At the PBEsol+D3(BJ) level, SrNa in Pm-3m shows a density of states within about 0.2 eV of the Fermi energy of 0.778 states/eV per atom, a Fermi velocity averaged over the Fermi surface of 5.844 10⁵ m/s, an isotropically averaged Drude plasma energy of 4.438 eV and a direction-averaged ρλ of 16.29 10⁻¹⁶ Ω m². According to PBEsol, θ-Al2Cu in I4/mcm has a density of states within about 0.2 eV of the Fermi energy of 0.339 states/eV per atom, a G_VRH of 43.42 GPa, a polycrystalline Young's modulus (Hill) of 115.0 GPa, an elastic stiffness constant C11 of 182.5 GPa, an elastic stiffness constant C12 of 77.29 GPa and an elastic stiffness constant C13 of 66.08 GPa. As measured, it has a shear modulus of 41.4 GPa (4.2 K, ultrasonic pulse-echo) and a Young's modulus of 109.9 GPa (theta phase, 4.2 K, pulse-echo-overlap ultrasound). At the r2SCAN level, alpha-Zr shows a density of states within about 0.2 eV of the Fermi energy of 0.828 states/eV per atom and a Fermi velocity averaged over the Fermi surface of 3.821 10⁵ m/s. At the PBEsol level, AuLi in P63/mmc shows a density of states within about 0.2 eV of the Fermi energy of 0.242 states/eV per atom, an isotropically averaged Drude plasma energy of 5.728 eV, a basal-plane Drude plasma energy ħω_p of 3.696 eV, a c-axis Drude plasma frequency of 8.431 eV, a direction-averaged ρλ of 15.41 10⁻¹⁶ Ω m² and a bulk resistivity × MFP, basal plane of 30.02 10⁻¹⁶ Ω m². At the r2SCAN level, VGeSi in I4mm shows a density of states within about 0.2 eV of the Fermi energy of 0.396 states/eV per atom and a Fermi velocity averaged over the Fermi surface of 5.243 10⁵ m/s. At the WC level, W2IrCu in Pmm2 shows a density of states within about 0.2 eV of the Fermi energy of 0.650 states/eV per atom and a Fermi velocity averaged over the Fermi surface of 4.002 10⁵ m/s. According to r2SCAN, WGeC2 in P3m1 (on the lattice of WSiC2) has a density of states within about 0.2 eV of the Fermi energy of 0.216 states/eV per atom, a Fermi velocity averaged over the Fermi surface of 5.673 10⁵ m/s, an isotropically averaged Drude plasma energy of 4.128 eV, a basal-plane Drude plasma energy ħω_p of 4.011 eV, a c-axis Drude plasma frequency of 4.354 eV and a direction-averaged ρλ of 17.91 10⁻¹⁶ Ω m². At the LDA level, L12 Pt3Sn in Pm-3m (+2% biaxial strain in the (001) plane) shows a density of states within about 0.2 eV of the Fermi energy of 0.276 states/eV per atom and a Fermi velocity averaged over the Fermi surface of 3.357 10⁵ m/s. According to PBEsol, LaNi2B2C in I4/mmm has a density of states within about 0.2 eV of the Fermi energy of 0.373 states/eV per atom, an isotropically averaged Drude plasma energy of 4.671 eV, a basal-plane Drude plasma energy ħω_p of 5.001 eV, a c-axis Drude plasma frequency of 3.931 eV, a direction-averaged ρλ of 11.77 10⁻¹⁶ Ω m² and a bulk resistivity × MFP, basal plane of 9.945 10⁻¹⁶ Ω m². According to r2SCAN, Au2CuIn in P3m1 (on the lattice of Au2AgIn) (remark: doubtful) has a density of states within about 0.2 eV of the Fermi energy of 0.262 states/eV per atom. At the PBEsol level, Li2CuGe in F-43m shows a density of states within about 0.2 eV of the Fermi energy of 0.257 states/eV per atom, a Fermi velocity averaged over the Fermi surface of 9.414 10⁵ m/s, a G_VRH of 47.21 GPa, a polycrystalline Young's modulus (Hill) of 115.0 GPa, an elastic stiffness constant C11 of 99.71 GPa and an elastic stiffness constant C12 of 51.91 GPa. At the LDA level, B1 LaP (at 4 GPa) (remark: doubtful) shows a density of states within about 0.2 eV of the Fermi energy of 0.131 states/eV per atom. According to LDA, nickeline (NiAs) in P63/mmc has a density of states within about 0.2 eV of the Fermi energy of 0.540 states/eV per atom and a Fermi velocity averaged over the Fermi surface of 5.917 10⁵ m/s. At the PBE level, Ti2TaRu3 in P4/mmm (remark: doubtful) shows a density of states within about 0.2 eV of the Fermi energy of 0.538 states/eV per atom. At the PBE level, hexagonal close-packed Lu shows a density of states within about 0.2 eV of the Fermi energy of 1.729 states/eV per atom and a Fermi velocity averaged over the Fermi surface of 2.918 10⁵ m/s. According to r2SCAN, GaAlSb2 in C222 has a density of states within about 0.2 eV of the Fermi energy of 0.339 states/eV per atom, a Fermi velocity averaged over the Fermi surface of 10.85 10⁵ m/s, an isotropically averaged Drude plasma energy of 7.393 eV and a direction-averaged ρλ of 11.60 10⁻¹⁶ Ω m².